Si$_{3}$C$_{2}$Ge (Cmc2$_{1}$, no. 36) by GFN1-xTB (tight binding) (remark: doubtful: it relaxed to a cell whose proportions differ from the given one's by over 8%) -> average DOS within approximately ±0.4 eV of the Fermi level 0.311 states/eV per atom
Al3Ga3N4As2 (Amm2), at 10 GPa by PBEsol -> V/N 13.5 Å^3/atom
BaSrTi$_{2}$O$_{6}$ (BST50) (Amm2, no. 38), (010) plane strained biaxially by +1%, remaining dimensions unchanged by PBEsol -> m$_{h}$* (harmonic average over directions) 1.203 mₑ, strain energy 2.599 meV/atom, mean in-plane normal stress in the tension-positive convention 3.503 GPa
MoSeS (molybdenum sulfide selenide) (P$\bar{3}$m1, no. 164), -0.5% uniaxial strain parallel to [11$\bar{2}$0] by HSE06@PBE -> calculated smallest valence-to-conduction band gap at the same k-point 1.207 eV
Al$_{2}$O$_{3}$ (aluminum oxide) (C2/c, no. 15) by PBE -> V/N 11.9 Å^3/atom [experiment: Al2O3 (R-3c): volume = 8.47 Å³/atom (diffraction)]
MgZn$_{3}$S$_{2}$Se$_{2}$ (Amm2, no. 38) by SevenNet-0 (machine-learned potential) -> V/N 22.6 Å^3/atom
InAlN$_{2}$ (indium aluminum nitride) (P3m1, no. 156), +3% uniaxial strain parallel to [0001] by r2SCAN -> m$_{h}$* (harmonic average over directions) 0.457 mₑ
tetragonal perovskite potassium niobate by PBE -> a 3.994 Å, c-axis length 4.209 Å, calculated density 4.452 g/cm^3, average nearest-neighbor distance ⟨d$_{NN}$⟩ 2.099 Å, minimum first-shell distance around Nb 1.837 Å, longest Nb–neighbour distance in the first coordination sphere 2.008 Å [experiment: a = 3.996, c = 4.063 Å (tetragonal perovskite, powder neutron diffraction); KNbO3 (perovskite type): density = 4.62 g/cm³ (X-ray cell volume)]
Mo4S3Te5 (Pm) by PBE+D3(BJ) -> minimum first-shell distance around Mo 2.386 Å, longest Mo–neighbour distance in the first coordination sphere 2.727 Å
MnCoCl2Br2 (C2/m) by r²SCAN0 (remark: not the ground state) -> highest spin moment of any atom 4.537 Bohr magnetons
Pb2BiTaS6 (C2/m) by PBE -> mean distance d$_{avg}$ of the 6 nearest atoms from the Ta site 2.457 Å
Fe$_{2}$Co$_{3}$Ni$_{3}$ intermetallic (P$\bar{4}$m2, no. 115) by PET-OMat-S (machine-learned potential) (remark: without LO-TO splitting) -> highest optical phonon frequency at Γ 274 cm⁻¹
Cd$_{4}$MnS$_{5}$ (cadmium manganese sulfide) (R3m, no. 160), (0001) in-plane biaxial strain of -1% by LDA -> magnetic moment 0.50 μB per atom
TiFe$_{3}$B$_{4}$ (titanium iron boride) (Cmcm, no. 63) by PBE -> magnetic moment 0.15 μB per atom
Mn$_{2}$Fe$_{3}$Pt$_{3}$ intermetallic (Pmm2, no. 25), using the Mn$_{2}$Fe$_{3}$Co$_{3}$ cell parameters by LDA -> average DOS within approximately ±0.2 eV of the Fermi level 1.089 states/eV per atom, highest spin moment of any atom 0.000 Bohr magnetons
TiO2(B) (C2/m), +0.75% biaxial strain in the (100) plane by GFN1-xTB (tight binding) -> strain energy 0.910 meV/atom, mean in-plane normal stress in the tension-positive convention 1.804 GPa